DFT results

trigonal PtSbSe (No. 156), (11-20) surface, t_film = 11.7 Å
functional: GGA-PBEsol
work function: 5.0 eV

tetragonal LaScRhSi2 (No. 119), neutral antisite rhodium on the scandium sublattice (Rh_{Sc}), calculated in a cell of 25 atoms
functional: vdW-DF-cx
density of states within about 0.4 eV of the Fermi energy: 0.445 states/eV per atom

hexagonal BaRuO3 (No. 186), iron-on-ruthenium substitution (Fe_{Ru}), doped with 16.7% iron
functional: r²SCAN
remark: doubtful: the cells may be in different spin or electronic states, so their differences needn't come from the stated change
density of states within about 0.4 eV of the Fermi energy: 0.389 states/eV per atom
degree of spin polarisation around E_F: 3.48 %
net magnetic moment of the simulation cell (spin only): 0.334 Bohr magnetons
maximum atom-resolved spin moment: 2.035 Bohr magnetons

stannite Cu2ZnGeS4 (No. 121), indium-on-zinc substitution (In_{Zn}), 1 out of 5
functional: r²SCAN
calculated maximum bandgap in the neighbourhood of the Fermi energy: 0.502 eV
calculated electronic gap between occupied and empty levels: 0.000 eV
expt.: undoped Cu2ZnGeS4 (stannite, I-42m): band gap = 2.25 eV (300 K, direct)

Ta2Nb4C3 (Cm), neutral Nb vacancy (site 3 of 4), 27-atom cell, from the pure elements
functional: r²SCAN
defect formation enthalpy ΔH_f: 5.1 eV

orthorhombic MgH2OCl2 (No. 62), (001) surface, t_film = 11.3 Å
functional: r²SCAN
specific surface energy: 0.9 J/m²

ZrTi2TaN4 (P2/m)
functional: PBEsol+DMFT
maximum dynamically screened moment of a d shell in the paramagnetic state: 0.117 Bohr magnetons
largest instantaneous d-shell moment m_inst: 1.444 Bohr magnetons

Zr5Ru6Al (C2/m)
functional: HSE
density of states within about 0.4 eV of the Fermi energy: 0.197 states/eV per atom

trigonal Sn2Pt3S2Se8 (No. 156), phosphorus-on-sulfur substitution (P_{S}) (next to 3 Pt), 1 out of 6
functional: HSE06+D3(BJ)
ΔE_sub: 0.4 eV

trigonal PtSSe (No. 156), neutral selenium self-interstitial (Se_{i}), pure-element reservoirs, 36-atom supercell
functional: MACE-MPA-0 (machine-learned potential)
remark: doubtful: it includes the strain energy of another functional's geometry
defect formation enthalpy ΔH_f: 2.2 eV

tetragonal SrIrGe3 (No. 107)
functional: r²SCAN
volume per atom: 20 Å3/atom

rhombohedral LaPdAuIn (No. 160)
functional: r²SCAN
volume per atom: 23 Å3/atom

ZrMn6GaGe5 (P-6m2)
functional: r2SCAN+rVV10
density of states within about 0.4 eV of the Fermi energy: 0.431 states/eV per atom
degree of spin polarisation around E_F: -12.61 %
maximum atom-resolved spin moment: 2.460 Bohr magnetons

hexagonal ReO3 (No. 191), (10-10) surface, t_film = 12.3 Å
functional: OFR2
work function: 6.4 eV
expt.: ReO3 (Pm-3m): work function = 6.75 eV (film, polycrystalline)

hexagonal delafossite YCuO2, germanium-on-copper substitution (Ge_{Cu}), 1 out of 8
functional: r²SCAN
net magnetic moment of the simulation cell (spin only): 1 Bohr magnetons
maximum atom-resolved spin moment: 0.123 Bohr magnetons

YZrAs, (100)-cut slab, thickness: approx. 8 Å, indexing: ordered cell
functional: GGA-PBEsol
lattice parameter a: 4.074 Å
cell length b: 7.820 Å
mean nearest-neighbor separation: 2.842 Å
distance between the outermost atomic planes: 6.304 Å

GaAl4AsSb4 (Imm2)
functional: PET-OMat-S (machine-learned potential)
volume per atom: 29 Å3/atom

MgBeSn2As4 (I-4), (100) surface, 14.4 Å film
functional: r²SCAN
calculated energy band gap: 1.1 eV

cubic HfRhCuAl (No. 216), zirconium-on-hafnium substitution (Zr_{Hf}), 1 out of 8
functional: MACE-MPA-0 (machine-learned potential)
ΔE_sub: 0.1 eV

rhombohedral ScHCl (No. 166)
functional: LDA
density of states within about 0.2 eV of the Fermi energy: 0.210 states/eV per atom

monoclinic Ca2La2Ir (No. 10), silver-on-iridium substitution (Ag_{Ir}), 1 out of 6
functional: HSE
density of states within about 0.4 eV of the Fermi energy: 0.843 states/eV per atom

MgSiO3 post-perovskite (Cmcm), (110) surface, 10.3 Å film
functional: TASK
electron affinity (EA): 0.5 eV

monoclinic Mg4Zr4Pd7Pt (No. 8)
functional: r²SCAN
mass per unit volume: 8.145 g cm⁻³
mean nearest-neighbor separation: 2.695 Å
lattice parameter a: 18.76 Å
cell length b: 4.387 Å
unit-cell parameter c: 7.596 Å
conventional unit-cell parameter β: 113.9 degrees

cubic PuRu (No. 221), (110) surface, t_film = 9.4 Å
functional: GGA-PBEsol
remark: doubtful
mean nearest-neighbor separation: 2.753 Å
z_max − z_min of the slab's atomic positions: 7.271 Å
minimum distance between any two atoms: 2.620 Å

rhombohedral Ca2BiS (No. 166)
functional: r²SCAN
density of states within about 0.4 eV of the Fermi energy: 0.277 states/eV per atom

tetragonal PtNi8 (No. 139), (100) surface, t_film = 7.5 Å
functional: r²SCAN
work function: 4.2 eV

tetragonal ordered Cd0.25Hg0.25Zn0.5S (No. 82)
functional: r²SCAN
incompressibility: 69 GPa

tetragonal W2Si (No. 140), neutral interstitial carbon atom (C_{i}), calculated in a cell of 24 atoms
functional: r²SCAN
maximum host-atom displacement: 0.364 Å

monoclinic SnGeS3 (No. 14), 2D sheet, 1-layer slab
functional: HSE
calculated lowest direct band-gap energy E_dir: 2.731 eV
reciprocal of the direction-averaged inverse hole effective mass: 1.657 m_0
expt.: bulk SnGeS3 (P21/c): band gap = 2.23 eV

tetragonal ordered Cd0.75Zn0.25Se (No. 121)
functional: optB88-vdW
calculated energy band gap: 0.6 eV

Cd3HgS2Se2 (R3m)
functional: HSE
calculated lowest direct band-gap energy E_dir: 1.114 eV

tetragonal LaAgGa6 (No. 123)
functional: r²SCAN
lattice parameter a: 4.545 Å
unit-cell parameter c: 7.654 Å